Simulation summary

Pb2FeTaO6 (P4/mmm), -1% biaxial strain in the (100) plane by PBE => c-axis length 8.165 Å, theoretical density 9.590 g/cm3, average nearest-neighbor distance 2.120 Å, shortest bond length from O to its first coordination sphere 1.974 Å, maximum first-shell O–neighbour separation r_max 2.092 Å, lattice strain Δd/d0 of the (100) planes 0.668 %
TiCdO2Cl2 (#25) by LDA (remark: doubtful) => me* 0.97 m_e
Ni5Lu (#191), -1.2% (11-20) biaxial strain by PBEsol => cell volume per atom 12.6 Å³/atom; vs measured: unstrained Ni5Lu (P6/mmm): volume 13.39 Å³/atom (diffraction)
fcc copper by PBE => cell volume per atom 11.9 Å³/atom; vs measured: volume 11.83 Å³/atom (diffraction)
CdCrBO4 (Ccc2) by r2SCAN => calculated E_CBM − E_VBM over the mesh k-points only (may exceed the true Eg, taken as 0 if below 0.1 eV) 0.80 eV
GeMn2O4 (#227) by SevenNet-l3i5 (machine-learned potential) (remark: not the ground state; without LO-TO splitting) => ω_max(Γ) 660 cm^-1
MgIn2GeO6 (P-6m2) by MACE-MPA-0 (machine-learned potential) => frequency of the lowest Γ-point optical mode (negative values denote imaginary frequencies) 65.11 cm^-1
4H-tin disulfide (#186), -0.8% (0001) biaxial strain by HSE06 (remark: doubtful: the step to a band edge, which was taken from another method's bands, may not hold here) => calculated electronic band gap 1.97 eV; vs measured: unstrained SnS2 (4-layer polytype, P63mc): band gap 2.22 eV (optical absorption)
PbMg3F8 (#65) by PBE (remark: doubtful) => direction-averaged hole mass mh (harmonic mean) 1.761 m_e
Ni4GeSi3 (P21) by GFN1-xTB (tight binding) (remark: doubtful: it relaxed to a cell whose proportions differ from the given one's by over 8%) => cell volume per atom 13.8 Å³/atom
In2O (Pn-3m) by r2SCAN+D4 => cell volume per atom 21.0 Å³/atom
BiZnCu6 (#25), +2% (010) biaxial strain by PBE => cell volume per atom 14.6 Å³/atom
Ga6InAlSb8 (#216), under 2 GPa by PET-MAD-S 1.6 (machine-learned potential) => cell volume per atom 28.6 Å³/atom
CrCl3 (P3212) by rVV10 (remark: doubtful: the cell's symmetry or starting geometry may have kept it from a lower structure) => cell volume per atom 24.1 Å³/atom; vs measured: volume 22.60 Å³/atom (diffraction)
Nb2SiC (#123), -2% (001) biaxial strain by PBE => DOS near EF (about ±0.2 eV) 0.508 states/eV per atom, average electron speed at the Fermi level 5.845 10⁵ m/s, strain energy per atom 18.71 meV atom⁻¹, mean in-plane stress σ∥ (positive = tensile) -11.00 GPa
AgInW2O8 (P2/c), -1.6% biaxial strain in the (001) plane by PBEsol => cell volume per atom 12.2 Å³/atom; vs measured: unstrained AgInW2O8 (P2/c): volume 12.95 Å³/atom (diffraction)
NaLiO (P63/mmc) by LDA => cell volume per atom 9.9 Å³/atom
FeCdSSe (#8) by PBEsol => theoretical density 5.103 g/cm3, average nearest-neighbor distance 2.351 Å, cell parameter a 6.840 Å, b 3.991 Å, c-axis length 6.661 Å, angle between the a and c axes of the conventional cell 90.82 °
CSi7 (#6), -1.5% uniaxial deformation along [100] by GFN1-xTB (tight binding) => cell volume per atom 18.8 Å³/atom
Ga4Fe2WCrGe4 (#121) by MACE-MPA-0 (machine-learned potential) => formation energy -0.02 eV atom⁻¹
CSi3 (#160) by GFN1-xTB (tight binding) => cell volume per atom 16.3 Å³/atom
GaLiAsCl (#24), +2% (010) biaxial strain by PBEsol => cell volume per atom 22.7 Å³/atom
InGaAsSb (#160), +3% uniaxial deformation along [0001] by revTPSS => cell volume per atom 29.2 Å³/atom
ZrHf2Y (#25), +3.6% uniaxial deformation along [001] by r2SCAN => frequency of the lowest Γ-point optical mode (negative values denote imaginary frequencies) 69.74 cm^-1
TiHfS4 (#10), shear strain of +2.25% between the [010] and [001] directions by rev-vdW-DF2 (remark: doubtful: the gap is so narrow that the bands may be crossed or inverted) => calculated minimum direct band gap 0.339 eV
MoVN2 (#166) by PET-OMat-S (machine-learned potential) => cell volume per atom 9.5 Å³/atom
PbSnGe2 (#115) by PBEsol => cell volume per atom 29.9 Å³/atom
Al3PAs2 (I-4m2) by PET-OMAD-S (machine-learned potential) => frequency of the lowest Γ-point optical mode (negative values denote imaginary frequencies) 83.16 cm^-1
hexagonal diamond silicon (#194), +1.5% (0001) biaxial strain by EDIP (force field) => frequency of the lowest Γ-point optical mode (negative values denote imaginary frequencies) 184.2 cm^-1
CdMnO2 (C2/m), +0.8% uniaxial strain along [100] by PBE => cell parameter a 5.706 Å, b 3.220 Å, c-axis length 5.754 Å, theoretical density 6.683 g/cm3, average nearest-neighbor distance 2.241 Å, shortest bond length from Cd to its first coordination sphere 2.402 Å
NaMgAs (P4/nmm), -1.5% uniaxial strain along [100] by r2SCAN => c-axis length 7.139 Å, theoretical density 2.988 g/cm3, average nearest-neighbor distance 2.766 Å, shortest bond length from Mg to its first coordination sphere 2.664 Å, maximum first-shell Mg–neighbour separation r_max 2.684 Å, average strain perpendicular to the loading direction 0.220 %; vs measured: unstrained NaMgAs (P4/nmm): a = 4.417, c = 7.13 Å (diffraction)
ZrPb2GeO6 (#38) by PBE0@PBE => calculated minimum direct band gap 4.387 eV